DFT results

Compound & Space group & Method & Cell volume per atom [Å3/atom] & expt. \\
\hline
AlVO4 & Cmcm & r2SCAN+rVV10 & 11 & - \\
Al$_2$CaO$_6$Th & Pmn2$_1$, #31 & r2SCAN & 10 & - \\
LiCl·H$_2$O & Amm2, #38 & r2SCAN & 13 & LiH2ClO (Cmcm): volume = 11.26 Å³/atom (173 K, diffraction) \\
Ba$_2$MoNaO$_6$ & Fm-3m, #225 & r2SCAN+U & 15 & - \\
V5Si3 & I4/mcm & r2SCAN & 13 & volume = 13.21 Å³/atom (diffraction) \\
F$_8$O$_{16}$Sb$_2$Te$_5$ & P2$_1$/c, #14 & HSE06+D3 & 12 & - \\
alpha-GaO$_4$P & - & r2SCAN & 13 & volume = 12.74 Å³/atom (293 K, diffraction) \\
Cl$_2$MoO$_2$ & P2$_1$, #4 & r2SCAN+D4 & 22 & - \\
ThIrTe & P4/nmm & r2SCAN+rVV10 & 26 & - \\
LaRu & Pm-3m & PBE & 23 & - \\
YInS2 & R-3m & r2SCAN+rVV10 & 25 & - \\
AcAlO$_3$ & Pnma, #62 & r2SCAN & 15 & - \\
Ac2PdAs2 & R3m & r2SCAN & 28 & - \\
tetragonal LaC2 & I4/mmm & r2SCAN+rVV10 & 17 & volume = 16.95 Å³/atom (diffraction) \\
MgV2B5 & R-3m & r2SCAN & 9 & - \\
C$_2$ClLa$_2$ & Imma, #74 & r2SCAN & 21 & - \\
α-CdO$_4$S & - & r2SCAN+rVV10 & 12 & volume = 12.12 Å³/atom (diffraction) \\
Br$_3$PbRb & Cmcm, #63 & r2SCAN+rVV10 & 35 & - \\
AsBaCs & F-43m, #216 & r2SCAN+rVV10 & 44 & - \\
Cl$_6$HfLi$_2$ & P-31m, #162 & r2SCAN+rVV10 & 21 & - \\
Ru$_2$Si$_2$Th & I4/mmm, #139 & PBE & 17 & - \\
BiCa$_5$Pd$_2$ & I4/mcm, #140 & r2SCAN & 29 & - \\
LuNaO$_2$ & C2/m, #12 & PBEsol & 13 & - \\
Br$_2$FLa & P6$_3$/mmc, #194 & r2SCAN+D3 & 27 & - \\